Compound	Symmetry	System	Theory	Result	experimental value
orthorhombic ScCoSn	Fmmm, no. 69	-	revPBE	D(E) averaged from about 0.4 eV below to about 0.4 eV above E_F 0.984 states/eV per atom; electron spin polarization in an energy window around E_F 9.12 %; maximum atom-resolved spin moment 0.139 Bohr magnetons	-
trigonal Si2CGe	P3m1, no. 156	-	DFT (PBEsol)	D(E) averaged from about 0.4 eV below to about 0.4 eV above E_F 0.193 states/eV per atom	-
tetragonal ordered Ta0.5Nb0.5Se4	P422, no. 89	(100)-oriented surface, slab thickness = 12.0 Å	DFT (PBE)	mean nearest-neighbour (NN) spacing 2.599 Å; film thickness (nucleus to nucleus) 9.838 Å; shortest interatomic contact 2.509 Å	-
galena (PbS)	Fm-3m	(001) surface, 18.1 Å film	DFT (PBEsol)	ionization potential (IP) 4.55 eV	PbS (Fm-3m): ionisation energy = 5 eV (photoemission threshold)
monoclinic Si2GeN4	P21/m, no. 11	(010)-oriented surface, slab thickness = 7.4 Å	HSE06@PBE	theoretical E_gap 2.34 eV	-
rhombohedral InGaAl2O6	R3, no. 146	neutral vacant gallium site (VGa), 40-atom host supercell, chemical potentials taken from the elemental phases	MACE-MPA-0+D3(BJ) (machine-learned potential)	defect formation enthalpy ΔH_f 8.25 eV	-
orthorhombic ruthenium metal (Ru)	Cmcm, no. 63	-	PET-OMat-S (machine-learned potential)	volume 13.8 Å³/atom	Ru (P63/mmc): volume = 13.55 Å³/atom (diffraction)
hexagonal TaPbSe2	P-6m2, no. 187	-	DFT (LDA)	volume 23.0 Å³/atom	volume = 23.96 Å³/atom (diffraction)